First-principles data

compound	space group	system	method	result	experimental value
Na5AgGe2S7	C2/c	-	DD-r2SCANH with spin-orbit coupling	DD-r2SCANH minimum direct gap minus fundamental gap 0.00 eV	-
OsGe2 (osmium digermanide)	C2/m	-	r²SCAN	E_f -0.06 eV per atom	-
CaO3	Aea2	Na on Ca's site	r2SCAN, against HSE06's band edges	acceptor energy level EA measured from the top of the valence band 1.46 eV; depth of the defect's deepest level from the nearer band edge 1.46 eV	-
PdAlO2	R-3m	-	RPA on RPBE's orbitals, for r2SCAN's lowest face	RPA surface energy 1.35 J/m²	-
CuCd2BSe4	I-4	-	r2SCAN+rVV10	E_f -0.43 eV per atom	-
Cr23C6-type Fe23B6	Fm-3m	-	r²SCAN	lowest energy change on exchanging the positions of two dissimilar atoms 1.97 eV	-
SrAu2SnS4	C2221	-	r²SCAN	calculated bandgap energy 0.96 eV	-
ZrAs4O12	Pbcn	-	r²SCAN	compression modulus 12 GPa	-
β-trilithium tantalate	-	-	HSE	calculated bandgap energy 6.30 eV	smallest direct gap = 4.85 eV (diffuse reflectance)
CaEu2Zn	P4/mmm	-	r2SCAN+rVV10	net magnetic moment μ 0.00 Bohr magnetons per atom	-
Sb2TeSe2	R3m	-	rev-vdW-DF2	calculated density 6.06 g/cm^3; energy above the lowest-energy combination of other phases -2 meV/atom	-
Zr4C3N	R-3m	-	r²SCAN	volume per atom 12.8 Å3/atom	-